MgGa2TiO6 in R3 by DD-PBE0 -> theoretical band-gap energy 5.69 eV
RbCs4AuP2 in R-3m, No. 166 by PET-MAD-S 1.6+D3(BJ) (machine-learned potential) -> volume 36.1 Å^3/atom
hafnium digermanide (HfGe2) in Cmcm, No. 63, -1% uniaxial strain along [001] by HSE06 hybrid DFT -> density of states N(E) averaged over approximately EF ± 0.2 eV 0.247 states/eV per atom, strain energy per atom 0.960 meV atom⁻¹, uniaxial stress (+ tensile, − compressive) -2.002 GPa
ZnInAlSe4 in I-4, No. 82 by MS1 -> orientationally averaged effective hole mass (harmonic average) 0.407 m₀
Sn5PbAs6 in Cm, No. 8 by HSE06+D3(BJ) (remark: doubtful: the gap is so narrow that the bands may be inverted) -> orientationally averaged effective hole mass (harmonic average) 0.301 m₀
Hf2TiZrN4 in P2/m, No. 10 by DFT (PBEsol) -> volume 11.0 Å^3/atom
CdZnPb2Bi4 in I-4, No. 82 by DFT (PBEsol) -> theoretical band-gap energy 0.00 eV
InBN2 in P-4m2, No. 115, -1.5% biaxial strain in the (110) plane by r2SCAN meta-GGA -> strain energy per atom 5.681 meV atom⁻¹, direction-averaged in-plane stress σip (positive for tension) -5.904 GPa
InAl2N3 in P3m1, No. 156 by DFT-LDA -> theoretical band-gap energy 1.09 eV
Hg3GeO4 in P1, No. 1 by HSE06+D3(BJ) -> theoretical band-gap energy 3.02 eV
Si7Ge in I-42m by PET-OMat-S (machine-learned potential) -> average lattice thermal conductivity at 300 K 54.17 W/(m·K), κph(300 K) perpendicular to the c axis 55.98 W/(m·K), c-axis phonon thermal conductivity κph at T = 300 K 50.55 W/(m·K), directionally averaged lattice thermal conductivity at 300 K without isotope scattering 59.33 W/(m·K)
Ti2TaGe in Fm-3m, No. 225 by MACE-MPA-0 (machine-learned potential) -> longitudinal wave velocity of the polycrystalline aggregate 5.307 km s⁻¹, transverse acoustic velocity vT in polycrystalline form 2.403 km s⁻¹, θD^el 323.2 K
Cd4ZnTe5 in I-4m2 by rev-vdW-DF2 -> conduction-band effective mass 0.05 m₀
InSnSb in P3m1, No. 156 by HSE06 hybrid DFT -> density of states N(E) averaged over approximately EF ± 0.2 eV 0.310 states/eV per atom, Fermi velocity averaged over the Fermi surface 10.24 10⁵ m/s
Mg3Zn2Se5 in I-4m2, No. 119 by r2SCAN meta-GGA -> mean clamped-ion dielectric constant 4.997, n∞ (orientational average) 2.235, extraordinary minus ordinary refractive index -0.042
TiTa2W in P4/mmm, No. 123, on the lattice of TiTa2Cr by AM05 -> density of states N(E) averaged over approximately EF ± 0.2 eV 1.323 states/eV per atom, Fermi velocity averaged over the Fermi surface 4.162 10⁵ m/s
Cu2SnSiO6 in Pmm2, No. 25, on the lattice of Cu2SnGeO6 by HSEsol -> net magnetization 0.20 μ_B/atom
YRuCu in Imma, +1% biaxial strain in the (001) plane by r2SCAN meta-GGA -> first-shell Ru bond distance (max.) 2.651 angstrom, out-of-plane strain ε⊥ for the (001) orientation -1.215 %
Mg3BN3 in P4/mmm, -0.8% biaxial strain in the (001) plane by MS0 -> volume 10.5 Å^3/atom [measured: unstrained Mg3BN3 (P63/mmc): volume = 12.46 Å³/atom (diffraction)]
In5GaAs6 in C222, No. 21 by PET-MAD-S 1.6 (machine-learned potential) -> ΔEf -0.38 eV per atom
InGa3Sb4 in P-4m2, No. 115 by PBEsol+D3(BJ) -> Hill-averaged shear modulus GH 26.71 GPa, E_VRH 68.59 GPa, second-order elastic constant C11 92.18 GPa, second-order elastic constant C12 26.34 GPa, second-order elastic constant C13 40.33 GPa, second-order elastic constant C33 77.54 GPa
NbW3Mo2C3 in P3m1, No. 156 by DFT (PBEsol) -> ΔEf -0.17 eV per atom
La3As2Bi in P-3m1 by HSEsol -> theoretical band-gap energy 0.00 eV
Na3F2Cl in P-3m1, No. 164 by PET-MAD-S 1.6 (machine-learned potential) (remark: without LO-TO splitting) -> highest optical phonon frequency at Γ 320 cm⁻¹